Calculated properties

## RbHgCrF6 in Imma
PBE+U results
formation energy: -2.65 eV/atom

## Cs2PbZnBr6 in Pmm2
BLYP+D3 results
formation energy: -1.85 eV/atom

## tetragonal perovskite strontium zirconium oxide
PBE results
formation energy: -3.28 eV/atom
experiment: SrZrO3 (Pnma): formation enthalpy = -1767.3 kJ/mol (298 K)

## ReAg in Cmmm
PBE results
formation energy: 0.70 eV/atom

## rocksalt zinc(II) oxide
MACE-MPA-0+D3(BJ) (machine-learned potential) results
formation energy: -1.48 eV/atom
experiment: ZnO (zincite, P63mc): formation enthalpy = -348.3 kJ/mol, or -1.805 eV/atom (298 K)

## ordered InP0.2As0.8 in I-4
LDA results
formation energy: -0.21 eV/atom

## A15 Nb3Pb
PET-OMAD-S (machine-learned potential) results
formation energy: 0.08 eV/atom
experiment: formation enthalpy = -41.6 kJ/mol (high-temperature direct synthesis calorimetry)

## ordered Mg0.5Zn0.5Te in P-4m2
PBE results
formation energy: -0.66 eV/atom